First-principles data

Compound & Symmetry & Case & measured & Functional & Remark & Result \\
\hline
Pt2CoCu9 & P4/mmm, No. 123 & - & - & PW91 & - & density of states within about 0.4 eV of the Fermi energy 0.611 states/eV per atom; spin polarization near E_F -42.49 %; maximum site-projected spin moment 1.549 μB \\
Zr2SnPtS8 & C2/m & +1.2% biaxial strain in the (100) plane & - & PBE & - & lattice parameter a 12.23 Å; b-axis length 7.459 Å; unit-cell parameter c 7.433 Å; ρ 4.425 g/cm³; average nearest-neighbor distance 2.490 Å; shortest Sn–neighbor distance in the first coordination shell 2.580 Å \\
wurtzite SnC & P63mc, No. 186 & - & - & PBEsol & - & calculated E_gap 1.00 eV \\
PtAuSn8 & C222, No. 21 & - & - & PET-OMAD-S (machine-learned potential) & - & lowest Γ-point phonon frequency excluding acoustic modes (imaginary reported as negative) 40.69 cm^-1 \\
NbWO4 & I-4m2, No. 119 & - & - & r²SCAN & - & volume 11.3 Å^3/atom \\
cubic perovskite PbSnO3 & Pm-3m, No. 221 & - & PbSnO3 (Fd-3m): band gap = 2.8 eV (powder, UV-vis diffuse reflectance) & r2SCAN0 & - & calculated smallest direct gap 4.943 eV \\
NaInClI & P4/mmm & - & - & PET-MAD-S 1.6 (machine-learned potential) & without LO-TO splitting & highest Γ-point phonon frequency 173 cm^-1 \\
TaNbO5 & P2/m & +2.4% biaxial strain in the (001) plane & - & r²SCAN & doubtful & m_e* 1.37 m_e \\
rocksalt TiN & - & (001) plane strained biaxially by +1.5%, remaining dimensions unchanged & - & AM05 & without LO-TO splitting & highest Γ-point phonon frequency 531 cm^-1 \\
Nb2TeC & Imm2 & - & - & PBEsol & - & volume 16.1 Å^3/atom \\
luzonite AlGa3As4 & P-43m, No. 215 & - & - & PBE & - & ρ 4.658 g/cm³; average nearest-neighbor distance 2.488 Å; lattice parameter a 5.759 Å; ⟨d_NN⟩ (Al site, 4-fold coordination) 2.483 Å \\
Hg2STe & P3m1, No. 156 & -2% [0001] uniaxial strain & - & PBE & - & energy relative to the unstrained structure 2.160 meV/atom; uniaxial stress σ (positive in tension) -1.068 GPa \\